Calculated properties

PBE+D3(BJ) run on wurtzite CdS (P63mc), (0001)-plane biaxial strain: +0.5% finished: computed lowest direct band-gap energy E_dir = 1.376 eV [expt.: unstrained CdS (P63mc): band gap = 2.58 eV (at 1.3 K)]